DFT results

compound & symmetry & system & method & result & measured \\
\hline
Mg4STe3 & Cm & - & DFT-PBEsol & calculated band gap 1.9 eV & - \\
ZnSiO$_3$ (zinc metasilicate) & R3c & - & DFT (LDA) & electron effective mass 0.34 electron masses & - \\
ZnAl2Se4 & I-42m & -1% biaxial strain in the (110) plane & hybrid DFT (HSE06) & calculated smallest direct gap 3.024 eV; energy relative to the unstrained cell 1.580 meV/atom; mean in-plane stress, positive in tension -1.067 GPa & unstrained ZnAl2Se4 (I-4): band gap 3.52 eV (13 K, optical energy gap) \\
Cu2GeS2Se & Imm2 & - & r2SCAN+D3(BJ) & calculated band gap 0.0 eV & - \\
BaIn$_2$TeSe$_3$ & C2 & - & rev-vdW-DF2 & volume 34 Å³ per atom & - \\
SiS$_2$ (silicon disulfide) & P4$_2$/nmc & cell parameters taken from GeS$_2$ & HSE06+BSE & binding energy of the lowest direct exciton 0.405 eV & - \\
Ti2InS & R3m & - & DFT-PBEsol & lowest optical phonon at the zone centre (negative if imaginary) 90.03 cm⁻¹ & - \\
defect chalcopyrite manganese thiogallate & - & +3% equibiaxial strain in (001), other strain components zero & DFT-PBEsol & largest spin moment on one atom 4.168 μB; energy relative to the unstrained cell 9.741 meV/atom; mean in-plane stress, positive in tension 2.343 GPa & - \\